{"compound": "Ag3AuCu2Sn2", "space_group": "Pm", "method": "PET-MAD-S 1.6 (machine-learned potential)", "shear modulus (Hill average) [GPa]": 19.68, "Young's modulus (Hill average) [GPa]": 55.12}
{"compound": "Li2TaPO6", "space_group": "P4/m", "method": "PET-OMAD-S (machine-learned potential)", "shear modulus (Hill average) [GPa]": 133.0, "Young's modulus (Hill average) [GPa]": 323.0, "elastic constant C11 [GPa]": 333.8, "elastic constant C12 [GPa]": 140.4, "elastic constant C13 [GPa]": 73.40, "elastic constant C33 [GPa]": 456.1}
{"compound": "Cd2HgS2Te", "space_group": "P3m1", "method": "GGA-PBEsol", "bulk modulus [GPa]": 53}
{"compound": "Hf2ZrTiO8", "space_group": "Pmm2", "system": "-1% biaxial strain in the (001) plane", "method": "GGA-PBE", "lattice constant a [Å]": 3.931, "lattice constant b [Å]": 6.304, "lattice constant c [Å]": 9.669, "density [g/cm³]": 4.325, "mean distance to the nearest neighbour [Å]": 1.939, "shortest distance from Zr to its first shell of neighbours [Å]": 1.962}
{"compound": "SnZr2MoS8", "space_group": "P3m1", "method": "PBE+D3(BJ)", "density [g/cm³]": 4.386, "mean distance to the nearest neighbour [Å]": 2.525, "lattice constant a [Å]": 3.544, "lattice constant c [Å]": 22.75, "mean distance from the Zr site to its 6 nearest neighbours [Å]": 2.539}
{"compound": "Li3In", "space_group": "I4/mmm", "method": "GGA-PBEsol", "formation energy [eV/atom]": -0.3}
{"compound": "NbW2MoSe8", "space_group": "Pmm2", "system": "-0.75% biaxial strain in the (010) plane", "method": "PBE+D3(BJ)", "energy relative to the unstrained cell [meV/atom]": 1.679, "mean in-plane stress, positive in tension [GPa]": -1.708}
{"compound": "FePb2TaO6", "space_group": "Pmma", "method": "GGA-PBEsol", "remark": "not the ground state", "largest spin moment on one atom [μB]": 3.574, "energy relative to the C2/m order [meV/atom]": 14.26, "experiment": "FePb2TaO6 (alloy, R3m): ordered moment = 3.08 μB (for Fe, 10 K, neutron powder diffraction)"}